DFT results

- TiMoGe (space group #139): MACE-MPA-0 (machine-learned potential) average volume per atom 15.9 Å³ per atom
- monoclinic ZnWO4: hybrid DFT (HSE06) average volume per atom 11.0 Å³ per atom [measured: volume 11.03 Å³/atom (diffraction)]
- ordered AgCdI1.5Cl1.5 (space group #8): DFT (r2SCAN) average volume per atom 30.5 Å³ per atom
- Ba2ZnO2BrCl (space group #8): MACE-MPA-0 (machine-learned potential) average volume per atom 25.3 Å³ per atom